## SrAuF4 [I4/mcm], neutral Au interstitial, 24-atom cell
vdW-DF3-opt1 results
electronic density of states near the Fermi level (within about 0.4 eV): 0.285 states/eV per atom

## Ag5InSn [No. 123], neutral Sn monovacancy, 28-atom cell, from the pure elements
TM results
remark: doubtful: it includes the strain energy of another functional's geometry
defect formation energy: 1.70 eV

## NiAgCu4 [P-3m1], (10-10) surface, 9.0 Å film
r2SCAN results
net magnetization: 0.09 Bohr magnetons per atom

## Nb2VAu2 [No. 139], (001) facet, 22.8 Å film
HSE06 results
calculated electronic band gap: 0.00 eV

## zircon-type holmium vanadate, (100) facet, 7.1 Å film
PBEsol results
maximum spin magnetic moment on a single atom: 3.852 μ_B

## Co3CuS8 [No. 148], S-site Se (next to 3 Co and 1 S), 1 in 16
MACE-MPA-0 (machine-learned potential) results
substitution energy E_sub: 0.08 eV

## ZrTa2Al4 [No. 139]
PBEsol results
calculated electronic band gap: 0.00 eV

## M'-yttrium orthotantalate [No. 13], Ta-site Ir, 1 in 4
HSE06 results
calculated widest band gap in the vicinity of the Fermi level: 1.759 eV
calculated gap between the highest occupied and lowest unoccupied levels: 1.551 eV
net spin magnetic moment per cell: 2 μ_B
maximum spin magnetic moment on a single atom: 0.938 μ_B
expt.: undoped YTaO4 (P2/c): band gap 5.1 eV (powder, absorption edge and luminescence excitation)

## Ca4Ga2Al [No. 166]
MACE-MPA-0 (machine-learned potential) results
bulk modulus B_0: 28 GPa

## TiHg2Cd [P4/mmm]
r2SCAN+D3(BJ)-ATM results
electronic density of states near the Fermi level (within about 0.4 eV): 0.576 states/eV per atom
electron spin polarization in an energy window around E_F: -6.73 %
maximum spin magnetic moment on a single atom: 1.375 μ_B

## A15 trimolybdenum silicide [No. 223], Si-site Sb, 1 in 8
r2SCAN results
cell length a: 4.912 Å
doped-site bond distance d_avg, averaged over the 12 nearest neighbours: 2.812 Å
relative variation of the volume per atom: 1.711 %

## La4PdPS2 [P2/m]
HISS results
bulk modulus B_0: 77 GPa

## Hf2TiVN4 [No. 166], N-site O (next to 3 Hf and 3 V), 6.25% O
PBEsol results
cell length a: 3.091 Å
unit-cell parameter c: 29.71 Å
doped-site bond distance d_avg, averaged over the 6 nearest neighbours: 2.279 Å
relative variation of the volume per atom: 0.546 %

## NaOsO3 [No. 62]
r2SCAN results
heat of formation: -1.38 eV/atom

## BiRhO3 [Pnma], (001) surface, 5.3 Å film
HSE06 results
ionisation energy: 5.04 eV

## TiV3 [No. 63], (001) facet, 10.5 Å film
PET-OMat-S (machine-learned potential) results
E_surf: 1.97 J m-2

## ordered In0.625Ga0.375As [No. 6], neutral As monovacancy (site 5 of 8), 32-atom cell
LDA results
calculated gap between the highest occupied and lowest unoccupied levels: 0.000 eV

## Nb2RhCo2 [No. 127], (100) facet, 6.7 Å film
HSE06 results
remark: doubtful
electronic density of states near the Fermi level (within about 0.2 eV): 0.663 states/eV per atom

## Au9CuAg2 [No. 65]
PBEsol results
average distance between Ag and its 12 nearest neighbours: 2.836 Å

## Mg3HfNi4 [No. 123], (110) facet, 8.7 Å film
r2SCAN results
E_surf: 1.44 J m-2

## Ta3Si [No. 82], (110) facet, 14.4 Å film
r2SCAN results
vacuum work function: 3.84 eV

## Ga7AlTe4Se4 [P3m1], neutral Ga vacancy (site 3 of 7), 48-atom cell, from the pure elements
r2SCAN results
remark: doubtful: it includes the strain energy of another functional's geometry
defect formation energy: 1.80 eV

## MgI2 [P3m1], Te substituting for I (site 3 of 6), 1 in 24
SCAN+rVV10 results
remark: doubtful: it includes the strain energy of another functional's geometry
substitution energy E_sub: 2.46 eV

## VPt2Pd6 [No. 69], neutral vanadium antisite on the Pd site (next to 8 Pd, 3 Pt and 1 V), 27-atom cell, from the pure elements
r2SCAN results
defect formation energy: -0.87 eV